SevenNet-0 (machine-learned potential) run on MgPd in No. 123 (remark: doubtful: it relaxed to a cell whose proportions differ from the given one's by over 8%) finished: polycrystalline shear modulus in the Voigt-Reuss-Hill approximation = 19.97 GPa, E_Hill = 55.90 GPa, isotropic Poisson ratio (VRH) = 0.400, longitudinal acoustic velocity (polycrystalline average) = 4.222 km/s, transverse elastic wave velocity in the polycrystal = 1.726 km/s, Debye temperature from elastic wave velocities = 229.9 K
PET-OMAD-S (machine-learned potential) run on NiBe in Pm-3m finished: polycrystalline shear modulus in the Voigt-Reuss-Hill approximation = 86.41 GPa, E_Hill = 223.1 GPa, single-crystal elastic constant C11 = 236.6 GPa, single-crystal elastic constant C12 = 148.7 GPa, single-crystal elastic constant C44 = 135.5 GPa, isotropic Poisson ratio (VRH) = 0.291; vs experiment: Young's modulus = 186 GPa (B2)
AM05 run on Mg2BaSb2 in No. 164 finished: polycrystalline shear modulus in the Voigt-Reuss-Hill approximation = 26.04 GPa, E_Hill = 64.18 GPa, single-crystal elastic constant C11 = 75.25 GPa, single-crystal elastic constant C12 = 23.88 GPa, single-crystal elastic constant C13 = 22.88 GPa
PET-OMAD-S (machine-learned potential) run on L12 AlCu3 in Pm-3m finished: polycrystalline shear modulus in the Voigt-Reuss-Hill approximation = 51.25 GPa, E_Hill = 136.7 GPa, maximum phonon frequency at Γ (simulation cell) = 288.7 cm^-1, alloy formation energy referenced to the Fm-3m phases of copper and aluminum = -188.8 meV per atom, isotropic Poisson ratio (VRH) = 0.333; vs experiment: AlCu3 (bcc, Im-3m): Young's modulus = 81.4 GPa (polycrystal, 873 K)
PET-OMat-S (machine-learned potential) run on ZnGeN2 in R-3m finished: polycrystalline shear modulus in the Voigt-Reuss-Hill approximation = 68.61 GPa, E_Hill = 184.0 GPa, single-crystal elastic constant C11 = 406.6 GPa, single-crystal elastic constant C12 = 113.2 GPa, single-crystal elastic constant C13 = 77.46 GPa, single-crystal elastic constant C33 = 390.7 GPa
GGA-PBEsol run on zinc-blende ZnSe, +3% (110) biaxial strain finished: polycrystalline shear modulus in the Voigt-Reuss-Hill approximation = 28.29 GPa, E_Hill = 72.35 GPa, ΔE vs. the undeformed cell = 13.52 meV per atom, mean biaxial stress (tension positive) = 3.439 GPa, isotropic Poisson ratio (VRH) = 0.279; vs experiment: unstrained ZnSe (F-43m): shear modulus = 29.1 GPa; unstrained ZnSe (zinc blende, F-43m): Poisson's ratio = 0.28; unstrained ZnSe (zincblende, F-43m): Young's modulus = 67 GPa
PET-OMAD-S (machine-learned potential) run on B3AlP4 in No. 156 finished: polycrystalline shear modulus in the Voigt-Reuss-Hill approximation = 84.98 GPa, E_Hill = 208.6 GPa, single-crystal elastic constant C11 = 226.7 GPa, single-crystal elastic constant C12 = 61.45 GPa, single-crystal elastic constant C13 = 61.14 GPa, single-crystal elastic constant C33 = 347.6 GPa
GGA-PBEsol run on cubic perovskite CsCdBr3 in Pm-3m finished: polycrystalline shear modulus in the Voigt-Reuss-Hill approximation = 13.45 GPa, E_Hill = 35.03 GPa, single-crystal elastic constant C11 = 54.34 GPa, single-crystal elastic constant C12 = 17.20 GPa, single-crystal elastic constant C44 = 10.81 GPa; vs experiment: CsCdBr3 (hexagonal, P63/mmc): shear modulus = 7.7 GPa (G66 component)
GGA-PBEsol run on ordered CdSe0.5Te0.5 in No. 160 finished: polycrystalline shear modulus in the Voigt-Reuss-Hill approximation = 14.56 GPa, E_Hill = 39.52 GPa, single-crystal elastic constant C11 = 69.71 GPa, single-crystal elastic constant C12 = 35.71 GPa, single-crystal elastic constant C13 = 32.36 GPa
GGA-PBEsol run on zinc-blende ZnS in No. 216, -1.5% uniaxial deformation along [111] finished: polycrystalline shear modulus in the Voigt-Reuss-Hill approximation = 34.47 GPa, E_Hill = 90.74 GPa, ΔE vs. the undeformed cell = 1.941 meV per atom, isotropic Poisson ratio (VRH) = 0.316, longitudinal acoustic velocity (polycrystalline average) = 5.490 km/s; vs experiment: unstrained ZnS (F-43m): longitudinal speed of sound = 5.398 km/s (295 K, Voigt-Reuss-Hill average of measured elastic constants); unstrained ZnS (sphalerite, F-43m): shear modulus = 31.5 GPa (298 K, isotropic average), Poisson's ratio = 0.31; unstrained ZnS (zinc blende, F-43m): Young's modulus = 74.5 GPa
PET-OMAD-S (machine-learned potential) run on B3N2As in I-4m2 finished: polycrystalline shear modulus in the Voigt-Reuss-Hill approximation = 209.6 GPa, E_Hill = 490.6 GPa, single-crystal elastic constant C11 = 475.8 GPa, single-crystal elastic constant C12 = 106.2 GPa, single-crystal elastic constant C13 = 138.3 GPa, single-crystal elastic constant C33 = 518.8 GPa
SevenNet-0 (machine-learned potential) run on VZr2CN2 in No. 164 finished: polycrystalline shear modulus in the Voigt-Reuss-Hill approximation = 53.60 GPa, E_Hill = 150.8 GPa, single-crystal elastic constant C11 = 344.2 GPa, single-crystal elastic constant C12 = 223.6 GPa, single-crystal elastic constant C13 = 229.7 GPa, single-crystal elastic constant C33 = 390.1 GPa
PET-OMAD-S (machine-learned potential) run on PbFCl-type BaFI finished: polycrystalline shear modulus in the Voigt-Reuss-Hill approximation = 13.02 GPa, E_Hill = 34.02 GPa, single-crystal elastic constant C11 = 49.09 GPa, single-crystal elastic constant C12 = 21.62 GPa, single-crystal elastic constant C13 = 25.65 GPa, single-crystal elastic constant C33 = 29.42 GPa; vs experiment: C11 = 55.8 GPa (sound velocities), C33 = 31.9 GPa (sound velocities)
GGA-PBEsol run on rock-salt potassium iodide, at 3 GPa finished: polycrystalline shear modulus in the Voigt-Reuss-Hill approximation = 8.14 GPa, E_Hill = 22.09 GPa, single-crystal elastic constant C11 = 64.66 GPa, single-crystal elastic constant C12 = 6.33 GPa, single-crystal elastic constant C44 = 2.11 GPa; vs experiment: KI (Fm-3m) at ambient pressure: Young's modulus = 14 GPa, C44 = 3.64 GPa (ultrasonic pulse technique); KI (cubic, Fm-3m) at ambient pressure: C12 = 4.3 GPa (single crystal, 298 K); KI (fcc, Fm-3m) at ambient pressure: C11 = 26.16 GPa (single crystal, 300 K, isothermal, converted from adiabatic, ultrasonic); KI (rock salt, Fm-3m) at ambient pressure: shear modulus = 6.01 GPa (single crystal, 298 K, Hill average of single-crystal constants, ultrasonic pulse)
r²SCAN run on Al2RhRu in No. 123, 1:1 superlattice finished: polycrystalline shear modulus in the Voigt-Reuss-Hill approximation = 124.5 GPa, E_Hill = 313.8 GPa, intraband plasma frequency ω_p (isotropic average) = 5.978 eV, ħω_p,ab = 6.002 eV, Drude plasma energy ħω_p along the c axis = 5.929 eV, product of resistivity and electron mean free path, averaged over directions = 10.62 10⁻¹⁶ Ω m²
PET-OMAD-S (machine-learned potential) run on La4PTe3 in Pm-3m finished: polycrystalline shear modulus in the Voigt-Reuss-Hill approximation = 14.28 GPa, E_Hill = 39.38 GPa, maximum phonon frequency at Γ (simulation cell) = 164.0 cm^-1, E_mix (ref. LaTe and LaP, both Fm-3m) = 18.71 meV per atom, isotropic Poisson ratio (VRH) = 0.379, longitudinal acoustic velocity (polycrystalline average) = 3.363 km/s
PET-OMAD-S (machine-learned potential) run on NbC in P-6m2, on the lattice of NbN finished: polycrystalline shear modulus in the Voigt-Reuss-Hill approximation = 132.7 GPa, E_Hill = 351.9 GPa, single-crystal elastic constant C11 = 518.1 GPa, single-crystal elastic constant C12 = 223.5 GPa, single-crystal elastic constant C13 = 215.2 GPa, single-crystal elastic constant C33 = 705.8 GPa; vs experiment: unstrained NbC (Fm-3m): shear modulus = 167 GPa (average shear modulus), Young's modulus = 580 GPa
PET-OMAD-S (machine-learned potential) run on L12 PbPd3 finished: polycrystalline shear modulus in the Voigt-Reuss-Hill approximation = 50.86 GPa, E_Hill = 136.4 GPa, single-crystal elastic constant C11 = 196.6 GPa, single-crystal elastic constant C12 = 115.6 GPa, single-crystal elastic constant C44 = 59.22 GPa, isotropic Poisson ratio (VRH) = 0.341
GGA-PBEsol run on calcium cyanamide in No. 166 finished: polycrystalline shear modulus in the Voigt-Reuss-Hill approximation = 19.07 GPa, E_Hill = 52.74 GPa, single-crystal elastic constant C11 = 103.9 GPa, single-crystal elastic constant C12 = 38.03 GPa, single-crystal elastic constant C13 = 56.87 GPa
GGA-PBEsol run on 2H-copper indium oxide finished: polycrystalline shear modulus in the Voigt-Reuss-Hill approximation = 36.58 GPa, E_Hill = 100.6 GPa, single-crystal elastic constant C11 = 179.0 GPa, single-crystal elastic constant C12 = 78.00 GPa, single-crystal elastic constant C13 = 108.4 GPa
GGA-PBEsol run on wurtzite indium phosphide in No. 186 finished: polycrystalline shear modulus in the Voigt-Reuss-Hill approximation = 31.97 GPa, E_Hill = 82.67 GPa, single-crystal elastic constant C11 = 112.9 GPa, single-crystal elastic constant C12 = 48.99 GPa, single-crystal elastic constant C13 = 36.43 GPa; vs experiment: InP (F-43m): shear modulus = 33 GPa, Young's modulus = 89 GPa
PET-OMAD-S (machine-learned potential) run on InAlP2 in P-4m2 finished: polycrystalline shear modulus in the Voigt-Reuss-Hill approximation = 33.83 GPa, E_Hill = 88.00 GPa, single-crystal elastic constant C11 = 128.8 GPa, single-crystal elastic constant C12 = 35.04 GPa, single-crystal elastic constant C13 = 57.75 GPa, single-crystal elastic constant C33 = 102.7 GPa
GGA-PBE run on cesium calcium hydride in No. 221 finished: polycrystalline shear modulus in the Voigt-Reuss-Hill approximation = 19.28 GPa, E_Hill = 45.41 GPa, single-crystal elastic constant C11 = 48.44 GPa, single-crystal elastic constant C12 = 10.95 GPa, single-crystal elastic constant C44 = 19.65 GPa
LDA run on cubic barium chloride in No. 225 finished: polycrystalline shear modulus in the Voigt-Reuss-Hill approximation = 13.61 GPa, E_Hill = 36.58 GPa, single-crystal elastic constant C11 = 62.05 GPa, single-crystal elastic constant C12 = 27.41 GPa, single-crystal elastic constant C44 = 11.58 GPa
PET-OMAD-S (machine-learned potential) run on ordered Sn0.75Si0.25C in No. 215 finished: polycrystalline shear modulus in the Voigt-Reuss-Hill approximation = 87.88 GPa, E_Hill = 220.0 GPa, maximum phonon frequency at Γ (simulation cell) = 668.4 cm^-1, E_mix (ref. SiC and SnC, both F-43m) = 66.52 meV per atom, isotropic Poisson ratio (VRH) = 0.252, Vickers hardness (empirical model) = 13.27 GPa
GGA-PBEsol run on luzonite-type In0.25Ga0.75P finished: polycrystalline shear modulus in the Voigt-Reuss-Hill approximation = 46.01 GPa, E_Hill = 115.7 GPa, maximum phonon frequency at Γ (simulation cell) = 357.1 cm^-1, E_mix (ref. InP and GaP, both F-43m) = 21.05 meV per atom, isotropic Poisson ratio (VRH) = 0.257, Vickers hardness (empirical model) = 6.947 GPa
GGA-PBEsol run on fluorite-type barium fluoride finished: polycrystalline shear modulus in the Voigt-Reuss-Hill approximation = 25.63 GPa, E_Hill = 67.52 GPa, single-crystal elastic constant C11 = 94.99 GPa, single-crystal elastic constant C12 = 44.94 GPa, single-crystal elastic constant C44 = 26.04 GPa; vs experiment: shear modulus = 25.1 GPa (fluorite), Young's modulus = 65 GPa (cubic, 293 K, polycrystal average from single-crystal data), C11 = 89.15 GPa (single crystal, 300 K), C12 = 41 GPa (293 K), C44 = 24.95 GPa (CaF2 type, single crystal, 295 K)
GGA-PBEsol run on HgAs2O6 in No. 162 finished: polycrystalline shear modulus in the Voigt-Reuss-Hill approximation = 42.15 GPa, E_Hill = 114.8 GPa, single-crystal elastic constant C11 = 299.2 GPa, single-crystal elastic constant C12 = 145.8 GPa, single-crystal elastic constant C13 = 77.23 GPa, single-crystal elastic constant C33 = 154.0 GPa
GGA-PBEsol run on Mg3As2 in C2/m finished: polycrystalline shear modulus in the Voigt-Reuss-Hill approximation = 25.81 GPa, E_Hill = 67.23 GPa, maximum phonon frequency at Γ (simulation cell) = 343.6 cm^-1, isotropic Poisson ratio (VRH) = 0.302, longitudinal acoustic velocity (polycrystalline average) = 5.089 km/s, transverse elastic wave velocity in the polycrystal = 2.708 km/s
PET-OMAD-S (machine-learned potential) run on ordered CdTe0.5S0.5 in No. 8 finished: polycrystalline shear modulus in the Voigt-Reuss-Hill approximation = 14.44 GPa, E_Hill = 39.35 GPa, maximum phonon frequency at Γ (simulation cell) = 256.4 cm^-1, E_mix (ref. CdS and CdTe, both P63mc) = 37.77 meV per atom, isotropic Poisson ratio (VRH) = 0.363, longitudinal acoustic velocity (polycrystalline average) = 3.500 km/s
PBE+D3(BJ) run on 2H-tin disulfide, +0.8% (0001) biaxial strain finished: polycrystalline shear modulus in the Voigt-Reuss-Hill approximation = 23.09 GPa, E_Hill = 56.79 GPa, single-crystal elastic constant C11 = 120.3 GPa, single-crystal elastic constant C12 = 30.75 GPa, single-crystal elastic constant C13 = 14.29 GPa
GGA-PBE run on CaF2 in Fm-3m finished: polycrystalline shear modulus in the Voigt-Reuss-Hill approximation = 38.27 GPa, E_Hill = 98.76 GPa, single-crystal elastic constant C11 = 154.0 GPa, single-crystal elastic constant C12 = 40.83 GPa, single-crystal elastic constant C44 = 29.31 GPa; vs experiment: shear modulus = 42 GPa (cubic, polycrystal, 293 K), Young's modulus = 111 GPa (polycrystal, coarse-grained), C11 = 164.94 GPa (single crystal, 295.5 K), C12 = 43.98 GPa (single crystal, 298 K), C44 = 33.8 GPa (fluorite, single crystal, 295.5 K, adiabatic)